Computed values

orthorhombic Sn$_{4}$Pt [Ccce, no. 68] by rev-vdW-DF2 (remark: doubtful: it includes the strain energy of another functional's geometry) -> ΔE$_{f}$ -0.31 eV atom⁻¹
CrB-type ScSi by MS1 -> average volume per atom 18.3 Å³ per atom
trigonal VW$_{3}$S$_{3}$Se$_{5}$ [P3m1, no. 156] by rev-vdW-DF2 -> average volume per atom 19.3 Å³ per atom
OsMn2Al3 [P4/mmm] by PBEsol -> density of states within about 0.2 eV of the Fermi energy 0.830 states/eV per atom, spin polarisation near the Fermi level -66.08 %, maximum site-projected spin moment 2.056 μB, orbital magnetic moment of the most magnetic element 0.038 μB
monoclinic Pt$_{5}$Fe [C2/m, no. 12], under biaxial strain of +2% in the (100) plane, other dimensions fixed by PBEsol -> density of states within about 0.2 eV of the Fermi energy 1.098 states/eV per atom, spin polarisation near the Fermi level -10.42 %, maximum site-projected spin moment 3.194 μB, mean in-plane stress σ$_{∥}$ (positive = tensile) 10.31 GPa
Sc6C2N [C2/m] by r2SCAN -> ΔE$_{f}$ -0.92 eV atom⁻¹
rhombohedral In$_{2}$Ta$_{3}$Te$_{6}$ [R32, no. 155] by HSE06 -> theoretical band gap E$_{g}$ 0.00 eV
tetragonal Cu$_{2}$La$_{3}$ [I4/mmm, no. 139] by SevenNet-l3i5 (machine-learned potential) (remark: doubtful: it relaxed to a cell whose proportions differ from the given one's by over 8%; without LO-TO splitting) -> highest phonon wavenumber at q = 0 (without LO–TO splitting) 94 cm-1
tetragonal W$_{4}$VGe$_{3}$ [I4/mcm, no. 140], -0.75% biaxial strain parallel to (001) by PBEsol (remark: doubtful: the average over energy may be far from the value at the Fermi level itself, and can even change the other way) -> density of states within about 0.4 eV of the Fermi energy 0.543 states/eV per atom
rhombohedral Zr$_{2}$Hf$_{2}$N$_{3}$ [R3m, no. 160], under uniaxial strain of +0.8% in the [0001] direction by PET-MAD-S 1.6 (machine-learned potential) -> E(ε) − E(0) 0.774 meV/atom, applied uniaxial stress (σ > 0 for tension) 2.340 GPa
WMoS4, sheet by rSCAN -> CBM depth below vacuum 4.34 eV
ZnGa2GeO6 [P4/mmm] by WC (remark: doubtful: it includes the strain energy of another functional's geometry) -> ΔE$_{f}$ -0.74 eV atom⁻¹
cubic Mg$_{4}$FeHf [F-43m, no. 216] by PBEsol (remark: not the ground state) -> net spin moment 0.13 Bohr magnetons per atom
orthorhombic PdFe$_{7}$ [Pmmm, no. 47] by vdW-DF-C09 -> net spin moment 2.19 Bohr magnetons per atom
tetragonal LaBaC [P4/nmm, no. 129], fixed BaLaO cell by r2SCAN -> density of states within about 0.2 eV of the Fermi energy 1.020 states/eV per atom
triclinic C$_{7}$H$_{7}$IO$_{4}$ [P-1, no. 2] by rVV10 -> ΔE$_{f}$ -0.55 eV atom⁻¹
rhombohedral Na$_{3}$LaSe$_{3}$ [R-3, no. 148] by HSE06 -> strong optical absorption onset E$_{onset}$ at 10 μm⁻¹ 3.821 eV, optical reflectance for 589 nm light 14.80 %, n at 589 nm 2.251, absorption index k at 589 nm 0.000, n at 193 nm 2.034, absorption index k at 193 nm 1.452
rhombohedral MgCaPH [R-3m, no. 166] by HSE06 -> theoretical lowest direct bandgap 3.161 eV, hole effective mass (harmonic mean over directions) 0.413 m_e
monoclinic K$_{3}$BP$_{2}$ [C2/c, no. 15] by r2SCAN -> average volume per atom 29.0 Å³ per atom [measured: volume 29.20 Å³/atom (diffraction)]
CrTe5 [Cmcm] by rev-vdW-DF2 -> net spin moment 0.34 Bohr magnetons per atom
orthorhombic CuPt$_{5}$ [Cmmm, no. 65] by r2SCAN -> optical reflectance for 589 nm light 74.91 %, n at 589 nm 2.143, absorption index k at 589 nm 4.928, n at 193 nm 1.417, absorption index k at 193 nm 1.311
rhombohedral Cd$_{2}$Pb$_{2}$S$_{3}$Se [R3m, no. 160] by MACE-MPA-0+D3(BJ) (machine-learned potential) -> modulus of rigidity (Hill average) 24.82 GPa, Young's modulus (Voigt–Reuss–Hill average) 66.10 GPa, elastic modulus C$_{11}$ 92.62 GPa, elastic modulus C$_{12}$ 48.38 GPa, elastic modulus C$_{13}$ 52.55 GPa, elastic modulus C$_{33}$ 96.47 GPa
tetragonal CaGe$_{2}$S$_{3}$ [I4/mmm, no. 139] by HSE06 -> theoretical lowest direct bandgap 0.972 eV, hole effective mass (harmonic mean over directions) 0.116 m_e
monoclinic PdSiS$_{2}$Se [C2/m, no. 12] by HSE12s -> theoretical band gap E$_{g}$ 2.27 eV